* NaH in Fm3̄m, no. 225, -1% biaxial strain in the (001) plane: PET-OMat-S (machine-learned potential) volume 14 Å³ per atom [experiment: unstrained NaH (Fm-3m): volume 14.53 Å³/atom (diffraction)]
* CdTe in P6₃/mmc, no. 194: PET-OMat-S (machine-learned potential) (remark: doubtful: it includes the strain energy of another functional's geometry) energy relative to the wurtzite structure 215.8 meV/atom
* HfV₄N₅ in I4/m, no. 87: PET-OMat-S (machine-learned potential) elastic constant C44 107.8 GPa, Poisson's ratio (Hill average) 0.260, longitudinal speed of sound in a polycrystal 7.541 km/s, transverse speed of sound in a polycrystal 4.294 km/s, elastic Debye temperature 669.4 K
* Ti₂SiGe in Pmmm, no. 47: PET-OMAD-S (machine-learned potential) bulk modulus 128 GPa
* Co₂Pd in I4/mmm, no. 139: EAM (force field) volume 13 Å³ per atom
* Ge2COS in Cc, -1.5% biaxial strain in the (001) plane: GGA-PBE mean electron mass 0.38 electron masses
* MgAg2 in Cmcm: GGA-PBEsol volume 17 Å³ per atom
* LiInBr₂I₂ in P2/m, no. 10, -1% biaxial strain in the (100) plane: PBE+D3(BJ) energy relative to the unstrained cell 1.087 meV/atom, mean in-plane stress, positive in tension -0.505 GPa
* Hf₃ZrS₈ in P3̄m1, no. 164: rVV10 (remark: without LO-TO splitting) top optical phonon 335 cm⁻¹
* MgCd₂SSe₂ in Imm2, no. 44, -1.2% biaxial strain in the (001) plane: GLLB-SC theoretical band gap 2.5 eV
* HfNbSe₄, 2D slab, +1% uniaxial strain in its plane, at right angles to a shortest lattice vector: GGA-PBEsol work function 5.0 eV
* PtNiCu₂Al₄ in Pmm2, no. 25: PET-OMat-S (machine-learned potential) energy of formation -0.5 eV per atom
* C54 TiGe2 in Fddd, -2.25% biaxial strain in the (001) plane, other dimensions held: revTPSS density of states within about 0.2 eV of the Fermi level 0.358 states/eV per atom
* Li₄HfCO₆ in C2, no. 5: GGA-PBEsol (remark: doubtful) hole mass (harmonic mean over directions) 2.255 m_e
* Ba₃ZrTi₂O₉ in Cmm2, no. 35, +1.6% biaxial strain in the (100) plane: GGA-PBEsol mean electron mass 0.64 electron masses
* Pb₂LaPS₆ in C2/m, no. 12: PET-MAD-S 1.6 (machine-learned potential) energy of formation -0.7 eV per atom
* Ge-I: GGA-PBE volume 25 Å³ per atom [experiment: volume 22.63 Å³/atom (298 K, diffraction)]
* cubic ZnS, +2.4% biaxial strain in the (001) plane: PET-OMat-S+D3(BJ) (machine-learned potential) energy relative to the unstrained cell 5.987 meV/atom, mean in-plane stress, positive in tension 2.013 GPa
* YScAs₂ in P4/mmm, no. 123: LDA elastic constant C33 221.7 GPa, elastic constant C44 41.29 GPa
* BaSrMn₂O₆ in P6̄m2, no. 187, +2.4% uniaxial strain along [1-100]: LDA (remark: not the ground state) theoretical band gap 0.0 eV
* Os2CdZn4Ga in R-3m: LDA theoretical band gap 0.0 eV
* MgCoTi₂O₆ in R3, no. 146: GGA-PBE (remark: doubtful) hole mass (harmonic mean over directions) 6.872 m_e, largest spin moment on one atom 2.534 μB
* Hg₄MgSeTe₄ in I4̄, no. 82, +1.5% uniaxial strain along [110]: GGA-PBE lattice constant c 6.488 Å, density 6.693 g/cm³, mean distance to the nearest neighbour 2.779 Å, shortest distance from Mg to its first shell of neighbours 2.816 Å, longest distance from Mg to its first shell of neighbours 2.821 Å, mean transverse strain -0.555 %
* Hf₂CoGeSi₃ in Cmcm, no. 63: GGA-PBE energy of formation -0.6 eV per atom